{"compound": "SiSn", "space_group": "P3m1", "system": "neutral Si self-interstitial (Si(i)), 24-atom cell, Si-rich", "method": "PET-OMat-S (machine-learned potential)", "defect formation energy [eV]": 2.9}
{"compound": "GeSSe", "space_group": "P-3m1", "system": "Hf on the Ge site (Hf(Ge)) (next to 6 S), 1 in 8", "method": "LDA", "density of states within about 0.4 eV of the Fermi energy [states/eV per atom]": 0.245}
{"compound": "AlGa2PAs2", "space_group": "P1", "method": "PET-MAD-S 1.6 (machine-learned potential)", "Voigt–Reuss–Hill shear modulus [GPa]": 42.50, "polycrystalline Young's modulus (Hill) [GPa]": 106.0, "frequency of the highest optical mode at Γ in the computed cell [cm⁻¹]": 411.2, "enthalpy of mixing ΔH_mix from the P3m1 end members Ga3PAs2 and Al3PAs2 [meV atom⁻¹]": 1.833, "VRH Poisson's ratio": 0.248, "empirically estimated Vickers hardness [GPa]": 6.418}
{"compound": "MoSiC2", "space_group": "P6_3mc", "system": "neutral Cu in an interstitial position (Cu(i)), 32-atom cell, from the pure elements", "method": "GGA-PBE", "defect formation energy [eV]": 1.3}
{"compound": "LaNbO4", "space_group": "I4_1/a", "system": "Sr on the La site (Sr(La)), 1 in 4", "method": "GGA-PBE", "total magnetization of the cell [μB]": 1, "largest on-site spin moment [μB]": 0.071}
{"compound": "TaPbSe2", "space_group": "P-6m2", "system": "(11-20) face, 3.4 Å film", "method": "PET-OMAD-S (machine-learned potential)", "surface energy γ [J m⁻²]": 0.9}
{"compound": "SnO", "space_group": "Pbcm", "method": "GLLB-SC", "calculated bandgap [eV]": 2.9, "experimental value": "SnO (P4/nmm): band gap 0.7 eV (indirect, approximate)"}
{"compound": "VSnSe4", "space_group": "P2/m", "system": "ultrathin sheet, 1 layer", "method": "PBE+D3(BJ)", "density of states within about 0.2 eV of the Fermi energy [states/eV per atom]": 0.505, "spin polarization near EF [%]": 62.55, "largest on-site spin moment [μB]": 1.044}
{"compound": "L12 LaSn3", "space_group": "Pm-3m", "system": "As on the Sn site (As(Sn)), 1 in 24", "method": "GGA-PBEsol", "density of states within about 0.4 eV of the Fermi energy [states/eV per atom]": 0.565}
{"compound": "Ca2NF", "space_group": "R-3m", "system": "(11-20) face, 7.1 Å film", "method": "HSE06@PBE", "calculated smallest valence-to-conduction band gap at the same k-point [eV]": 1.851}
{"compound": "FeSi-type MnSi", "system": "(0 0 1) face, 4.5 Å film", "method": "GGA-PBE", "workfunction [eV]": 4.4}
{"compound": "ZrPtGe", "space_group": "F-43m", "system": "(110) surface, 4.3 Å film", "method": "GGA-PBEsol", "surface energy γ [J m⁻²]": 2.0}
{"compound": "MgSn2SSe2", "space_group": "P-3m1", "system": "Cl on the S site (Cl(S)), 1 in 4", "method": "GGA-PBE", "remark": "doubtful", "substitution energy [eV]": 0.2}
{"compound": "In4AlGaN6", "space_group": "Cm", "system": "neutral N self-interstitial (N(i)), 36-atom cell", "method": "HSE06", "remark": "doubtful", "calculated max. energy gap near EF [eV]": 0.486}
{"compound": "MoNiSi", "space_group": "F-43m", "system": "(110) surface, 9.9 Å film", "method": "SevenNet-l3i5 (machine-learned potential)", "surface energy γ [J m⁻²]": 2.0}
{"compound": "NbRh", "space_group": "P4/mmm", "system": "(1 1 0) face, 8.0 Å film", "method": "GGA-PBEsol", "density of states within about 0.2 eV of the Fermi energy [states/eV per atom]": 1.159}
{"compound": "TaNbCN", "space_group": "P6_3mc", "system": "neutral C-on-N antisite defect (C(N)), under -0.8% of biaxial strain in the (0001) plane, 32-atom cell, from the pure elements", "method": "GGA-PBEsol", "defect formation energy [eV]": 1.4}
{"compound": "WVS3Se", "space_group": "P3m1", "method": "PBE+D3(BJ)", "lattice parameter a [Å]": 3.176, "lattice constant c [Å]": 12.10}
{"compound": "Li4Pt3Pd3B2", "space_group": "P2_1", "system": "neutral B vacancy (V(B)) (site 1 of 2), 24-atom cell", "method": "GGA-PBEsol", "density of states within about 0.4 eV of the Fermi energy [states/eV per atom]": 0.321}
{"compound": "SiO2", "space_group": "I-4", "system": "(1 1 0) face, 12.5 Å film", "method": "r²SCAN", "valence band maximum below the vacuum level [eV]": 8.5, "experimental value": "SiO2 (amorphous): ionisation energy 9.4 eV"}
{"compound": "Ga2TeSe", "space_group": "R3m", "system": "sheet, 1 layer", "method": "PBEsol+D3", "remark": "doubtful", "valence band maximum below the vacuum level [eV]": 5.0}
{"compound": "VNbS4", "space_group": "P-6m2", "system": "Ru substituting for Nb, 1 in 4", "method": "MACE-MPA-0 (machine-learned potential)", "remark": "doubtful: it includes the strain energy of another functional's geometry", "substitution energy [eV]": 1.5}
{"compound": "Mn4CoNi3Al4Si4", "space_group": "P-43m", "method": "GGA-PBEsol", "remark": "doubtful: it includes the strain energy of another functional's geometry", "heat of formation [eV per atom]": -0.5}
{"compound": "Tl2PdCl4", "space_group": "P4/mmm", "system": "Cd on the Tl site (Cd(Tl)), 1 in 8", "method": "GGA-PBEsol", "calculated max. energy gap near EF [eV]": 1.041, "calculated E_gap (HOMO-LUMO) [eV]": 0.000}
{"compound": "YAl2In2N5", "space_group": "R3m", "system": "neutral N vacancy (V(N)) (next to 6 In), 40-atom cell", "method": "LDA", "avg. 1NN radial relaxation around the defect (+ outward, − inward) [Å]": -0.004, "maximum host-atom displacement [Å]": 0.026}
{"compound": "Ta2O5", "space_group": "Cmmm", "system": "(0 1 0) face, 19.5 Å film", "method": "GGA-PBEsol", "surface energy γ [J m⁻²]": 0.7}
{"compound": "FeScO3", "space_group": "R32", "method": "r²SCAN", "largest on-site spin moment [μB]": 3.784, "experimental value": "FeScO3 (R3c): ordered moment 3.71 μB (for Fe, roughly, at 5 K)"}
{"compound": "H5As2PO10", "space_group": "P-1", "method": "MACE-MPA-0+D3(BJ) (machine-learned potential)", "average volume per atom [Å3/atom]": 10}
{"compound": "SnGe2", "space_group": "P-6m2", "system": "neutral Ge interstitial, 36-atom cell", "method": "GGA-PBEsol", "calculated E_gap (HOMO-LUMO) [eV]": 0.000}
{"compound": "B2 CoTi", "space_group": "Pm-3m", "method": "GGA-PBE", "average volume per atom [Å3/atom]": 13}
{"compound": "Sr2FeO3Cl", "space_group": "P4/nmm", "system": "(100) surface, 9.7 Å film", "method": "MACE-MPA-0 (machine-learned potential)", "remark": "not the ground state", "surface energy γ [J m⁻²]": 0.8}
{"compound": "MgCdZnTe3", "space_group": "P3m1", "system": "(11-20) surface, 4.5 Å film", "method": "WC", "electron affinity [eV]": 3.1}